DFT results

Within PET-MAD-S 1.6+D3(BJ) (machine-learned potential), an isolated sheet of AsP5 [#8] (1-layer) is found to have a cleaving energy of 0.39 J/m².
Within WC, Au2AgIn2 [#59] is found to have a density of electronic states g(E) within roughly 0.2 eV on either side of the Fermi level of 0.321 states/eV per atom.
a Sr2SbBr(11-20) slab [#166] (7.1 Å thin film) was studied in BEEF-vdW, where its conduction band minimum below the vacuum level equals 3.47 eV.
Co7Al [#225] was studied in r2SCAN, where its density of electronic states g(E) within roughly 0.4 eV on either side of the Fermi level equals 0.721 states/eV per atom, its spin polarisation near the Fermi level equals -59.21 % and its highest spin magnetic moment among all atomic sites equals 1.911 Bohr magnetons.
Within HSE06, a TaNb2Si2(101) slab [#127] (12.3 Å thin film) is found to have a calculated electronic band gap of 0.00 eV.
Within HSE06, indium at the strontium position (In_Sr) in SrAl4O7 [#15] (1 in every 4 substituted) (remark: doubtful) is found to have a calculated widest band gap in the vicinity of the Fermi level of 2.317 eV. In experiments on SrAl4O7 (C2/c), the optical gap is 5.11 eV (powder, doped with 15% Dy3+, combustion synthesis, UV absorption).
ZnV2O4 [I41/amd] was studied in SOGGA (remark: not the ground state), where its density of electronic states g(E) within roughly 0.4 eV on either side of the Fermi level equals 0.651 states/eV per atom, its spin polarisation near the Fermi level equals 76.77 % and its highest spin magnetic moment among all atomic sites equals 1.747 Bohr magnetons. Experiment gives ZnV2O4 (I41/amd) an ordered moment of 0.65 μB (for V, 1.8 K, neutron powder diffraction).
Within PBEsol, Fe3Co3Ni [#160] (remark: without LO-TO splitting) is found to have a maximum zone-center phonon frequency (no LO-TO splitting) of 318 1/cm.
Within PBEsol, magnesium at the silicon position (Mg_Si) in CoNiSi [#62] (1 in every 8 substituted) (remark: doubtful) is found to have a cell spin magnetic moment of 0.000 Bohr magnetons and a highest spin magnetic moment among all atomic sites of 0.000 Bohr magnetons.
Within r2SCAN, Y2FeAl5Ga [#107] is found to have a density of electronic states g(E) within roughly 0.4 eV on either side of the Fermi level of 0.361 states/eV per atom.
Within HSE06, a LaNiRhSn2(100) slab [#129] (6.6 Å thin film) is found to have a work function Φ of 3.86 eV.
Within MS-B86bl, the (001) surface of CaMgGe [Pnma] (16.6 Å film) is found to have an ionisation energy of 2.41 eV.
an Y6FeSn2(10-10) slab [#189] (7.0 Å thin film) was studied in vdW-DF2, where its density of electronic states g(E) within roughly 0.2 eV on either side of the Fermi level equals 1.069 states/eV per atom, its spin polarisation near the Fermi level equals -0.92 % and its highest spin magnetic moment among all atomic sites equals 1.295 Bohr magnetons.
A slab model of the (100) surface of ScAuAg (~9 Å thick) was studied in PBEsol, where its a equals 3.512 Å, its unit-cell edge length b equals 8.737 Å, its mean nearest-neighbor separation equals 2.766 Å and its thickness between the outermost atoms equals 6.989 Å.
Bismuth at the magnesium position (Bi_Mg) in Ca3MgN [#221] (1 in every 8 substituted) was studied in r2SCAN, where its density of electronic states g(E) within roughly 0.4 eV on either side of the Fermi level equals 0.623 states/eV per atom.
Au2AsPO8 [#5] was studied in r²SCAN+D3(BJ), where its mixing enthalpy with respect to C2/c AuPO4 and C2/c AuAsO4 equals 4.071 meV per atom.
Within r2SCAN, lithium at the copper position (Li_Cu) (site 2 of 5) in NiAg2Cu5 [#160] (x_Li = 5%) is found to have a mean distance between the dopant and its 12 nearest neighbours of 2.593 Å and a change in average atomic volume of 0.347 %.
Tungsten at the vanadium position (W_V) in a sheet of PtV2S6 (1 in every 6 substituted) was studied in optB86b-vdW, where its work function Φ equals 5.37 eV.
A neutral indium-site vacancy (V_In) (4-fold site) in LaPdAg2In4 [#166] (32-atom supercell, referenced to the pure elements) was studied in r²SCAN+D3(BJ)-ATM, where its E_form equals 0.97 eV.
A slab model of the (100) surface of Zr2Nb (approx. thickness 8 Å, Ta instead of the outermost Nb) was studied in HSE06, where its density of electronic states g(E) within roughly 0.2 eV on either side of the Fermi level equals 1.021 states/eV per atom.
A sheet of ZnMoF6 [C2/m] (1 layer) was studied in rVV10, where its highest spin magnetic moment among all atomic sites equals 1.248 Bohr magnetons.
Zr substituting for Nb in NbSi2 [P3112] (1 in 9) was studied in r²SCAN+SOC, where its density of electronic states g(E) within roughly 0.4 eV on either side of the Fermi level equals 0.286 states/eV per atom.
Within PBEsol, a neutral Zn vacancy (site 6 of 7) in MgZn7O8 [Cm] (32-atom cell, from the pure elements) is found to have an E_form of 5.55 eV.
Within PBEsol, BiIn3S6 [#11] (remark: without LO-TO splitting) is found to have a maximum zone-center phonon frequency (no LO-TO splitting) of 333 1/cm.